WC gives TiSi3C4 (P-4m2, no. 115) (remark: doubtful: it includes the strain energy of another functional's geometry) a formation energy per atom of -0.17 eV/atom.

HSE06 hybrid DFT gives Al3CuNbTa (R3m, no. 160) a formation energy per atom of -0.46 eV/atom.

r2SCAN meta-GGA predicts that Ta2Hf2CN3 (Cmmm, no. 65) has a formation energy per atom of -1.33 eV/atom.

DFT-LDA predicts that Mg3Ir2Fe (P4/mmm, no. 123) (remark: not the ground state) has a formation energy per atom of -0.05 eV/atom.

DFT (PBEsol) predicts that Al3InN3Sb (P3m1, no. 156) has a formation energy per atom of -0.50 eV/atom.

rSCAN gives PdBaTe (I41md, no. 109) (remark: doubtful: it includes the strain energy of another functional's geometry) a formation energy per atom of -1.33 eV/atom.

r2SCAN meta-GGA predicts that In2Sc2Y3N7 (R-3m, no. 166) has a formation energy per atom of -1.41 eV/atom.

BLYP predicts that calcium pyroniobate (Cmc21, no. 36) (remark: doubtful: it includes the strain energy of another functional's geometry) has a formation energy per atom of -3.11 eV/atom. Measurements on Ca2Nb2O7 (P21) find a formation enthalpy of -3346 kJ/mol (298.15 K).

AM05 predicts that cubic perovskite NbBaO3 (remark: doubtful: it includes the strain energy of another functional's geometry) has a formation energy per atom of -3.07 eV/atom.

DFT-LDA gives chalcopyrite In0.5Ga0.5P a formation energy per atom of -0.30 eV/atom.

r2SCAN+rVV10 gives Sn2Ni3Au2 (R-3m, no. 166) a formation energy per atom of -0.07 eV/atom.

HSE06 hybrid DFT predicts that ordered Co2Ge0.5Si0.5 (P4/mmm, no. 123) (remark: doubtful) has a formation energy per atom of 0.17 eV/atom.

optPBE-vdW gives BaSrFe2Rh2P4 (C222) a formation energy per atom of -0.90 eV/atom.

mBEEF gives Cu2Mo3 (I4/mmm, no. 139) a formation energy per atom of 0.26 eV/atom.

r2SCAN meta-GGA predicts that Ag2Ta (Cmcm, no. 63) has a formation energy per atom of 0.45 eV/atom.

r2SCAN meta-GGA gives MgRbAsBr5Cl (P1, no. 1) a formation energy per atom of -1.38 eV/atom.